Simulation summary

According to DFT (LDA), a neutral Li interstitial in GeSi2 (P3m1) (24-atom cell, Ge-rich) (remark: doubtful: it includes the strain energy of another functional's geometry) has a formation energy of 0.22 eV.
According to PBE+D3, Ga2Al3P3As2 (R3m) (remark: doubtful: it includes the strain energy of another functional's geometry) has a ΔE_f of -0.53 eV atom⁻¹.
According to DFT (PBE), Bi substituting for Si (next to 4 C) in GeSi2C2Sn (P3m1) (1 in 8) (remark: doubtful: it includes the strain energy of another functional's geometry) has a substitutional energy of 1.84 eV.
At the DFT (PBE) level, cobalt substituting for gold in AuSbTe₂ (R3m, No. 160) (1-in-7 replacement) shows an average DOS within approximately ±0.4 eV of the Fermi level of 0.567 states/eV per atom.
At the PBE+D3(BJ) level, indium substituting for molybdenum (next to 2 Se and 4 Te) in MoSeTe (Pmma, No. 51) (1-in-8 replacement) shows a cell parameter a of 13.48 Å, a b lattice parameter of 3.354 Å, a lattice constant c of 5.963 Å, an average distance from the dopant site to its 6 nearest neighbors of 2.861 Å and a volume change per atom of 2.574 %.
At the PET-MAD-S 1.6 (machine-learned potential) level, CaZn₃Cu₂ (P6/mmm, No. 191) shows a bulk modulus K of 76 GPa.
At the DFT (PBE) level, a free-standing 2D crystal of WSSe (P3m1, No. 156) (layer count 1) shows a calculated E_g^dir of 1.851 eV. As measured, WSSe (alloy, P63/mmc) has an optical gap of 1.77 eV (1 layer, micro-photoluminescence peak).
At the DFT (LDA) level, the (101̄0) facet of Hg₃Zn₂CdS₃Se₃ (P31m, No. 157) (film thickness 6.2 Å) shows an ionization potential of 5.94 eV.
At the WC level, the (112̄0) facet of MnSb (manganese antimonide) (P6₃/mmc, No. 194) (film thickness 8.0 Å) shows an average DOS within approximately ±0.4 eV of the Fermi level of 0.774 states/eV per atom, an electron spin polarization in an energy window around E_F of -21.50 % and a maximum spin magnetic moment on a single atom of 3.415 Bohr magnetons.
At the DFT (LDA) level, Si₉C₈N (Cm, No. 8) (middle pair) shows a shortest N···N pair distance d_min of 4.312 Å.
At the DFT (PBEsol) level, the (110) facet of Si (silicon) (9.6 Å film with H-terminated surfaces) shows a distance between the slab's top and bottom atomic planes, not counting H of 7.657 Å and a smallest separation between two non-hydrogen atoms of 2.345 Å.
At the DFT (LDA) level, a (110)-oriented slab of CoSi₂ (cobalt disilicide) (≈8-Å-thick layer) shows an E_vac − E_F of 5.21 eV.